Computed values

- KCs$_3$I$_4$ (space group Cmmm, #65): DFT-HSE06 computed band gap 4.91 eV
- SrZrSi2O7 (space group C2): DFT-HSE06 computed band gap 6.48 eV
- C$_7$H$_{13}$BF$_3$N (space group P2$_1$/m, #11): DFT-HSE06 computed band gap 8.19 eV
- CrCa$_2$SrF$_8$ (space group Pmmm, #47): DFT-HSE06 computed band gap 3.99 eV
- HfFe2Si2 (space group Pbcm): DFT-HSE06 computed band gap 0.00 eV
- RuOF$_3$ (space group P2$_1$2$_1$2$_1$, #19): DFT-HSE06 computed band gap 2.38 eV
- Mo$_2$Sr$_3$Ba$_3$N$_8$ (space group P2$_1$2$_1$2$_1$, #19): DFT-r2SCAN computed band gap 2.49 eV
- Sn$_3$Eu$_5$S$_{12}$ (space group Pmc2$_1$, #26): DFT-HSE06 computed band gap 0.00 eV
- Sr$_2$SiS$_4$ (space group Pnma, #62): r2SCAN+rVV10 computed band gap 3.43 eV; vs experiment: Sr2SiS4 (monoclinic P21/m): band gap 4.35 eV (powder, diffuse reflectance)
- NbK$_2$Br$_4$F$_2$ (space group C2/m, #12): DFT-HSE06 computed band gap 2.64 eV
- NpFe$_2$Na$_2$O$_6$ (space group Cm, #8): DFT-HSE06 computed band gap 2.04 eV
- Rh$_2$Co$_3$ (space group Immm, #71): DFT-r2SCAN computed band gap 0.00 eV
- Ca$_6$SbSe$_4$ (space group Cmcm, #63): DFT-HSE06 computed band gap 0.16 eV
- Al$_2$SrGe$_2$ (space group Pnma, #62): DFT-HSE06 computed band gap 0.00 eV
- FePS3 (space group C2/m): DFT-HSE06 computed band gap 2.66 eV
- VScO$_3$ (space group R-3, #148): DFT-HSE06 computed band gap 2.70 eV